Calculated properties

Experiment gives FePd (P4/mmm) an ordered moment of 3.01 μB (for Fe, extrapolated from room temperature to 0 K, by neutron diffraction). When L10 FePd (FM configuration) is calculated with SCAN+rVV10, the electronic DOS in a window of about ±0.4 eV centered on the Fermi energy is 0.621 states/eV per atom, the near-EF spin polarization is -61.70 % and the maximum spin magnetic moment on a single atom is 3.208 μ_B.